| Crystal | Space group | Case | Method | Remark | Result | experiment |
|---|---|---|---|---|---|---|
| ordered Ga0.5Al0.5Te | P3m1, #156 | - | PET-MAD-S 1.6+D3(BJ) (machine-learned potential) | - | elastic stiffness constant C44 8.93 GPa; polycrystalline Poisson's ratio ν (Hill average) 0.228 | - |
| InCu7O4 | C2/m, #12 | neutral copper vacancy (VCu) (site 4 of 4), 24-atom cell, chemical potentials of the pure elements | DFT-r2SCAN | - | defect formation enthalpy ΔHf 0.52 eV | - |
| fcc La | Fm-3m | (001) surface, 15.3 Å film | DFT-PBE | doubtful: it includes the strain energy of another functional's geometry | surface energy 0.74 J m-2 | - |
| HgTe (mercury telluride) | I-4m2, #119 | (100) surface plane, thickness t = 5.9 Å | DFT (LDA) | - | density of electronic states g(E) within roughly 0.2 eV on either side of the Fermi level 0.408 states/eV per atom | - |
| LiCaSn | P-6m2, #187 | - | DFT-r2SCAN | - | cell parameter a 4.900 angstrom; c 10.84 angstrom | - |
| wurtzite aluminum phosphide(10-10) surface | P63mc, #186 | thickness t = 13.4 Å | HSE06@PBE | - | calculated electronic band gap 2.51 eV | bulk AlP (F-43m): band gap 2.52 eV |
| NbW3S8 | Cm | sheet, 2 layers | DFT (LDA) | - | workfunction 6.14 eV | - |
| ordered Mg0.5Zn0.5F2(100) surface | Cmmm, #65 | thickness t = 13.4 Å | PBE0@PBE | - | ionization energy 11.26 eV | - |
| ordered In0.25Ga0.75Se | Cm, #8 | atomically thin sheet, 2-layer-thick film | RPBE+D3 | doubtful | conduction band minimum below the vacuum level 3.99 eV | - |
| skippenite (Bi2Se2Te) | - | - | HSE06@PBE | - | calculated direct band gap 1.181 eV | Bi2Se2Te (alloy, R-3m): band gap 0.25 eV (ARPES at 10-80 K) |
| ordered In0.5Al0.5As0.75P0.25 | Fmm2, #42 | - | DFT-r2SCAN | - | cell parameter a 8.231 angstrom; b lattice parameter 8.257 angstrom; c 11.69 angstrom | - |
| ordered In0.5Ga0.5P0.5As0.5(11-20) surface | R3m, #160 | thickness t = 6.2 Å | GLLB-SC | - | calculated electronic band gap 1.32 eV | - |